Simulation summary

With r²SCAN-L, we obtain for BiSc$_{2}$SbS$_{4}$ in C2, monoclinic a cell volume per atom of 24.2 Å³/atom. With hybrid DFT (HSE06), we obtain for SrZnO2 in Cmcm a cell volume per atom of 13.8 Å³/atom. Experimentally, SrZnO2 (Pnma) has a volume of 13.90 Å³/atom (diffraction). Calculations on NiPt$_{2}$Ti$_{3}$Si$_{3}$ in Imm2, orthorhombic with DFT (PBEsol) yield a cell volume per atom of 15.8 Å³/atom. With DFT (PBEsol), we obtain for PtBaGe$_{3}$ in Fmm2, orthorhombic a cell volume per atom of 21.1 Å³/atom. In experiments on PtBaGe3 (I4mm), the volume is 21.31 Å³/atom (293 K, diffraction). Calculations on CsCo3O6 in C2/m with SevenNet-l3i5 (machine-learned potential) yield a cell volume per atom of 14.7 Å³/atom. With SCAN+rVV10, we obtain for RbNaCdO2 in C2/c a cell volume per atom of 17.7 Å³/atom. With PET-OMat-S (machine-learned potential), we obtain for VTaCuO$_{6}$ in P1, triclinic (remark: not the ground state; doubtful: the cells may differ in a second way, such as a distortion that only some of them made, so their differences needn't come from the stated change) a cell volume per atom of 12.1 Å³/atom. With PET-OMat-S (machine-learned potential), we obtain for HfSc$_{3}$N$_{4}$ in Cmmm, orthorhombic a cell volume per atom of 11.5 Å³/atom. With DFT (PBEsol), we obtain for Ta$_{2}$CaNaN$_{4}$ in P2/m, monoclinic a cell volume per atom of 11.7 Å³/atom. With DFT (r2SCAN), we obtain for NaRb$_{2}$P in P6$_{3}$/mmc, hexagonal a cell volume per atom of 33.9 Å³/atom. Calculations on ordered CuGa$_{0.5}$Al$_{0.5}$Te$_{2}$ in Fmm2, orthorhombic with DFT (r2SCAN) yield a cell volume per atom of 27.4 Å³/atom. Calculations on ZnNi$_{2}$Hf$_{3}$ in P4/mmm, tetragonal with DFT (r2SCAN) yield a cell volume per atom of 16.3 Å³/atom. With PET-MAD-S 1.6 (machine-learned potential), we obtain for ordered Ba$_{0.5}$Sr$_{0.5}$Po in P4/mmm, tetragonal a cell volume per atom of 42.8 Å³/atom. With Stillinger-Weber (force field), we obtain for HgZn4STe4 in Imm2 a cell volume per atom of 27.5 Å³/atom. With rev-vdW-DF2, we obtain for InSe in C2/m a cell volume per atom of 30.1 Å³/atom. With PET-MAD-S 1.6+D3(BJ) (machine-learned potential), we obtain for Cs3RbK2Sb2 in P3m1 a cell volume per atom of 48.8 Å³/atom.